Calculated properties

- PrAs [Fm-3m]: optB86b-vdW (remark: 4f levels left out) calculated band gap 0.0 eV
- α-sodium tetraborate: DFT-LDA formation energy -2.6 eV per atom [experimental value: formation enthalpy = -777.7 kcal/mol (298 K, crystalline)]
- orthorhombic LuFeO3 [Pnma]: revPBE lattice constant a 5.626 Å, lattice constant b 7.717 Å, lattice constant c 5.253 Å [experimental value: a = 5.547, b = 7.565, c = 5.213 Å (diffraction, on the paper's own axes)]
- YAG (YAG): r2SCAN+D4 longitudinal speed of sound 8.65 km/s, transverse speed of sound 5.00 km/s, Debye temperature 749 K [experimental value: longitudinal speed of sound = 8.6 km/s (Voigt-Reuss-Hill average of measured elastic constants), transverse speed of sound = 4.94 km/s (garnet, 298 K, zero-pressure intercept of fit to high-pressure data, sideband fluorescence), Debye temperature = 750 K (single crystal)]
- tetrahydroxydiboron [#14]: r2SCAN+rVV10 lattice constant a 7.065 Å, lattice constant b 7.616 Å, lattice constant c 6.786 Å, cell angle β 113.33 degrees
- Eu2ZnGe2OS6 [#113]: DFT-LDA calculated band gap 0.0 eV [experimental value: band gap = 2.35 eV (powder, diffuse reflectance)]
- tetragonal BiOBr [P4/nmm]: HSEsol lattice constant a 3.877 Å, lattice constant c 8.388 Å [experimental value: a = 3.926, c = 8.103 Å (PbFCl type, 298 K)]
- willemite-type zinc germanate: DFT-LDA calculated band gap 2.2 eV [experimental value: band gap = 4.68 eV]
- CeCoIn5 [#123]: revTPSS bulk modulus 80 GPa [experimental value: bulk modulus = 78.2 GPa (tetragonal HoCoGa5 type, powder, 295 K, high-pressure x-ray diffraction)]
- MnBr2 [P-3m1]: vdW-DF2 formation energy -0.9 eV per atom [experimental value: formation enthalpy = -92 kcal/mol (298 K, from Mn(s) and liquid Br2, evaluated from literature data)]
- erbium orthovanadate [#141]: MS2 lattice constant a 7.052 Å, lattice constant c 6.218 Å [experimental value: a = 7.1, c = 6.279 Å (zircon)]
- α-NiS [P63/mmc]: BLYP isotropic shear modulus 17.3 GPa, isotropic Young's modulus 48.9 GPa, isotropic Poisson's ratio 0.411, elastic constant C11 138 GPa, elastic constant C12 82.7 GPa, elastic constant C13 58.5 GPa